Simulation summary

NiFe2 in P-3m1, -3% (11-20) biaxial strain, out-of-plane dimension fixed
functional: PBEsol
average DOS within approximately ±0.2 eV of the Fermi level: 1.383 states/eV per atom
average electron speed at the Fermi level: 2.615 10⁵ m/s
maximum spin magnetic moment on a single atom: 2.097 μ_B
mean in-plane stress σ∥ (positive = tensile): -13.93 GPa

C2H6Mg in P2_1/c
functional: PET-MAD-S 1.6+D3(BJ) (machine-learned potential)
formation energy: -0.06 eV/atom

NbB2 in P6_3/mmc, cell parameters taken from WB2
functional: MS-PBEl
average DOS within approximately ±0.4 eV of the Fermi level: 0.116 states/eV per atom

ZnCd3Se3Te in Pmm2
functional: MACE-MPA-0 (machine-learned potential)
formation energy: -0.60 eV/atom

Sc5Ga3N8 in P2/m
functional: DSH
calculated direct band gap: 2.353 eV

Ni13Co2 in C2/m
functional: PET-OMat-S (machine-learned potential)
incompressibility: 199 GPa

MoNb4Si3C8 in P3m1
functional: HSE06
average DOS within approximately ±0.4 eV of the Fermi level: 0.332 states/eV per atom

SnTiCa2PN3 in Pm, under biaxial strain of -1.2% in the (001) plane
functional: PBEsol
average volume per atom: 14.4 Å³/atom

Pb3HgS3Se in Pmmm
functional: r²SCAN
formation energy: -0.48 eV/atom

Na3InCl6 in R-3
functional: PET-OMAD-S+D3(BJ) (machine-learned potential)
Voigt–Reuss–Hill shear modulus: 10.55 GPa
polycrystalline Young's modulus (Hill): 27.90 GPa
c11: 37.73 GPa
c12: 18.49 GPa
c13: 20.82 GPa
c33: 40.30 GPa

CdLaPTe in R-3m
functional: PBEsol
min. optical phonon freq. at Γ (imag. as negative): 25.93 cm⁻¹

4H-SiC in P63mc, +1.5% shear strain between [1-100] and [11-20]
functional: BLYP
electron effective mass: 0.39 m₀
experiment: unstrained SiC (4H, P63mc): electron mass 0.4 m_e (per valley with 3 valleys, used for Richardson constant on (0001))

SnPd2Ag3 in C2, at 10 GPa
functional: LDA
average DOS within approximately ±0.2 eV of the Fermi level: 0.336 states/eV per atom

ScIn4CuO8 in F-43m
functional: MACE-MPA-0 (machine-learned potential)
Voigt–Reuss–Hill shear modulus: 44.50 GPa
polycrystalline Young's modulus (Hill): 119.0 GPa
c11: 171.9 GPa
c12: 96.13 GPa
c44: 49.55 GPa
Poisson's ratio (Voigt–Reuss–Hill average): 0.337

C9H8BrNO2 in P-1, at 6 GPa
functional: r2SCAN+D4
average volume per atom: 8.2 Å³/atom
experiment: C9H8BrNO2 (P-1) at ambient pressure: volume 11.08 Å³/atom (296 K, diffraction)

Cd3PbSeTe3 in Pmm2, under biaxial strain of +0.5% in the (001) plane
functional: PBEsol
calculated band-gap energy: 0.98 eV

Si8Ge3C3Sn2 in Pm, at 3 GPa
functional: PBEsol
average DOS within approximately ±0.4 eV of the Fermi level: 0.148 states/eV per atom

NiPtCoRu3 in P4mm, cell parameters taken from Fe3CoPtNi
functional: AM05
magnetic moment: 0.20 μB/atom

Cd4S2SeTe in P3m1, -3% strain applied along the [0001] axis
functional: PBEsol
elastic strain energy: 4.431 meV per atom
tension-positive uniaxial stress: -1.603 GPa

BN in Fmm2
functional: LDA
average volume per atom: 8.6 Å³/atom
experiment: BN (F-43m): volume 5.91 Å³/atom (diffraction)

ZrRhAl5 in P4/mmm, -2.4% biaxial strain in the (100) plane, other dimensions held
functional: HSE06
calculated band-gap energy: 0.00 eV

CdPbTe2 in R3m
functional: PBEsol
electron effective mass: 0.42 m₀

ZnCr3 in Cmmm, cell parameters taken from Cr3Cu
functional: MS-PBEl
calculated band-gap energy: 0.00 eV

ZrAl4GeS10 in Amm2, under biaxial strain of +0.5% in the (100) plane
functional: r²SCAN
unit-cell edge length a: 11.66 angstrom
cell length b: 4.798 angstrom
lattice parameter c: 11.90 angstrom
crystal density: 2.954 g/cm³
average nearest-neighbor distance: 2.373 angstrom
minimum first-shell distance around Ge: 2.275 angstrom

Ir2MnTa in Pmmm, at 4 GPa
functional: PBEsol
remark: not the ground state
unit-cell edge length a: 3.745 angstrom
cell length b: 3.855 angstrom
lattice parameter c: 3.868 angstrom
crystal density: 18.45 g/cm³
average nearest-neighbor distance: 2.687 angstrom
minimum first-shell distance around Mn: 2.687 angstrom

Ti2HfN2 in Immm
functional: PET-OMAD-S (machine-learned potential)
Voigt–Reuss–Hill shear modulus: 125.5 GPa
polycrystalline Young's modulus (Hill): 309.3 GPa
Poisson's ratio (Voigt–Reuss–Hill average): 0.232
longitudinal wave speed cL in a polycrystal: 6.568 km s⁻¹
isotropic aggregate VS: 3.879 km s⁻¹
Debye temperature from elastic constants: 558.4 K

InCaI3 in R3m
functional: rVV10
calculated band-gap energy: 2.92 eV

CuNi2Te6 in C2/m
functional: MACE-MPA-0 (machine-learned potential)
remark: doubtful: it includes the strain energy of another functional's geometry
formation energy: -0.17 eV/atom

Al2SnCo in Cmcm
functional: LDA
remark: doubtful: it includes the strain energy of another functional's geometry
formation energy: -0.23 eV/atom

AlMnSi in Pnma
functional: HSEsol
average volume per atom: 11.5 Å³/atom

YMg4Sr3 in P4/mmm
functional: HSE06
c33: 33.35 GPa
c44: 23.83 GPa
Poisson's ratio (Voigt–Reuss–Hill average): 0.213
longitudinal wave speed cL in a polycrystal: 4.140 km s⁻¹
isotropic aggregate VS: 2.499 km s⁻¹
Debye temperature from elastic constants: 252.2 K

Au2Pd6Re in C2/m
functional: r²SCAN
unit-cell edge length a: 8.834 angstrom
cell length b: 3.961 angstrom
lattice parameter c: 8.346 angstrom
crystal density: 14.64 g/cm³
average nearest-neighbor distance: 2.723 angstrom
conventional unit-cell parameter β: 108.8 deg